DFT results

YScO<sub>3</sub> (yttrium orthoscandate) (R-3)
functional: r²SCAN+D3(BJ)-ATM
atomic volume: 13 A^3/atom

ReCr2O6 (P42/mnm)
functional: CHGNet 0.3.0 (machine-learned potential)
atomic volume: 11 A^3/atom
measured: volume = 10.22 Å³/atom (diffraction)